Calculated properties

crystal	space group	functional	remark	log moment slope with log volume	hydrostatic bulk modulus [GPa]	observed
tetragonal FeGeSc	I4/mmm	DFT (r2SCAN)	-	0.78	106	-
triclinic GeMnO₅Pr	P1̄	r2SCAN+U	4f moments left out	0.20	129	-
TiV2Te6	C2/m	r2SCAN+rVV10	-	0.49	33.0	-
hexagonal chromium nitride	P6̄m2	DFT (r2SCAN)	-	2.33	223	CrN (Pnma): bulk modulus 243 GPa (zero-pressure modulus from compression)
tetragonal Sb₃Ti₂Zn	P4̄m2	DFT (r2SCAN)	-	11.6	93.1	-
tetragonal cobalt digermanide	I4/mcm	DFT (r2SCAN)	-	14.1	141	-
rhombohedral NiO₂₄P₆Sb₃	R3	r2SCAN+U	-	0.02	72.5	-
CaY2Pd	Cmcm	DFT (r2SCAN)	-	0.39	38.7	-
L21 GeMnRh₂	-	DFT (r2SCAN)	-	0.18	208	-
tetragonal EuPd₂Sn₂	P4/nmm	DFT (r2SCAN)	-	0.02	84.3	-
rhombohedral Fe₆V₇	R3̄m	DFT (r2SCAN)	-	2.65	180	-
rhombohedral Co₉V₂W	R3m	DFT (r2SCAN)	-	2.84	240	-
Eu3Ag2	P4/mbm	DFT (r2SCAN)	-	-0.01	30.9	-
tetragonal In₃Ti₄W	P4/mmm	DFT (r2SCAN)	-	8.64	109	-
tetragonal CrNi₅Sb	P4/mmm	DFT (r2SCAN)	-	1.01	166	-
cubic B₆Ni₂₁Sb₂	Fm3̄m	DFT (r2SCAN)	-	4.50	233	-
monoclinic Ag₂F₈Ir	C2/m	r2SCAN+rVV10	-	0.05	33.5	-
cubic CoHfNiZn	F4̄3m	DFT (r2SCAN)	-	1.38	160	-
Ta5Mn4Ni	P4/mmm	DFT (r2SCAN)	-	2.33	245	-
orthorhombic Ni₂Y₃	Cmmm	DFT (r2SCAN)	-	1.36	64.2	-
hexagonal CaNi	P6₃/mmc	r2SCAN+rVV10	-	7.31	33.2	-
tetragonal Ge₄HfScZr₄	P4/m	DFT (r2SCAN)	-	-2.56	126	-
orthorhombic InNSc₂	Cmcm	DFT (r2SCAN)	-	0.24	105	-
orthorhombic IrMnO₈Rh₂	Cmmm	r2SCAN+U	-	1.67	255	-
orthorhombic CeSi₅	Immm	DFT (r2SCAN)	-	12.0	86.2	-
tetragonal AsCrO₃ScSr₂	P4/nmm	DFT (r2SCAN)	-	0.60	87.5	-
Sr2CoSbO6	C2/m	r2SCAN+U	-	0.01	154	-
orthorhombic HfRhTiZr	Imm2	DFT (r2SCAN)	-	3.07	132	-
monoclinic MgO₄Ru	P2₁/c	DFT (r2SCAN)	-	0.70	146	-
monoclinic Ba₂MoO₆Y	C2/m	r2SCAN+U	-	0.39	143	-
monoclinic LiO₈	P2/m	r2SCAN+rVV10	-	0.24	19.5	-
hollandite BaO₁₂Ru₆	P4/n	DFT (r2SCAN)	-	1.01	148	-